PET-OMat-S (machine-learned potential) predicts that CoAuAg6In4 (Cm) has an E_form of 0.02 eV atom⁻¹.
PBE+D3 predicts that ordered ZnS0.375Se0.375Te0.25 (P3m1) has an E_form of -0.59 eV atom⁻¹.
r2SCAN gives AuCuSn2 (Pmma) (remark: doubtful: it includes the strain energy of another functional's geometry) an E_form of -0.04 eV atom⁻¹.
PBEsol predicts that 2H-AgNiO2 (P63/mmc) has an E_form of -0.63 eV atom⁻¹.
PET-OMAD-S (machine-learned potential) gives HfPtS2Se2 (P2/m) (remark: doubtful: it includes the strain energy of another functional's geometry) an E_form of -0.84 eV atom⁻¹.
PET-MAD-S 1.6 (machine-learned potential) predicts that Ge5SiN8 (F-43m) has an E_form of -0.22 eV atom⁻¹.
SCAN predicts that Y2SbTe2S (P-3m1) (remark: doubtful: it includes the strain energy of another functional's geometry) has an E_form of -1.16 eV atom⁻¹.
SCAN predicts that SrCaFeTaO6 (F-43m) (remark: doubtful: it includes the strain energy of another functional's geometry) has an E_form of -2.93 eV atom⁻¹.
r²SCAN+rVV10 gives HfSi4C3Ge2 (R3m) (remark: doubtful: it includes the strain energy of another functional's geometry) an E_form of 0.05 eV atom⁻¹.
PBEsol gives a 2D form of MoZrS4 (molybdenum zirconium sulfide) an E_form of -1.02 eV atom⁻¹.
r2SCAN gives intermetallic CoIrNiAl (Pmmm) (remark: doubtful: it includes the strain energy of another functional's geometry) an E_form of -0.36 eV atom⁻¹.
SevenNet-l3i5 (machine-learned potential) predicts that ordered Sc0.4Ga0.4Al0.2N (I-4m2) has an E_form of -1.07 eV atom⁻¹.
vdW-DF2 predicts that CdZn3O4 (Cm) has an E_form of -1.61 eV atom⁻¹.
revPBE+D3(BJ) gives Mg2SnGeO6 (R3) an E_form of -2.00 eV atom⁻¹.
MACE-MPA-0 (machine-learned potential) predicts that Pt4PdNi3Si8 (platinum palladium nickel silicide) (Pm) has an E_form of -0.60 eV atom⁻¹.
PW91 predicts that Ca3Zr2HfO9 (P-3m1) (remark: doubtful: it includes the strain energy of another functional's geometry) has an E_form of -3.39 eV atom⁻¹.
PBE gives ZrTiO4 (P-4m2) an E_form of -3.11 eV atom⁻¹. As measured, ZrTiO4 (Pbcn) has a formation enthalpy of -2024.1 kJ/mol (298 K).
MACE-MPA-0 (machine-learned potential) gives InGa2As3 (indium gallium arsenide) (Imm2) an E_form of -0.30 eV atom⁻¹.
PBEsol predicts that SrAl2ZrO6 (strontium aluminum zirconium oxide) (R32) has an E_form of -3.11 eV atom⁻¹.
PET-OMat-S+D3(BJ) (machine-learned potential) gives BiI3 (bismuth iodide) (P-31m) an E_form of -0.78 eV atom⁻¹. In experiments on BiI3 (R-3), the formation enthalpy is -150.6 kJ/mol (298.15 K, quoted from Cubicciotti).
r2SCAN gives ordered MnS0.5Te0.5 (R-3m) (remark: not the ground state; doubtful: it includes the strain energy of another functional's geometry) an E_form of -0.66 eV atom⁻¹.
MACE-MPA-0 (machine-learned potential) gives Pb3Ti2SnO9 (lead titanium tin oxide) (P4/mmm) an E_form of -2.12 eV atom⁻¹.
PBEsol predicts that CdTaVO6 (P-1) (P-1 order with 67% unlike pairs) has an E_form of -2.34 eV atom⁻¹.
LDA predicts that ordered InSb0.5P0.5 (P4mm) has an E_form of 0.09 eV atom⁻¹.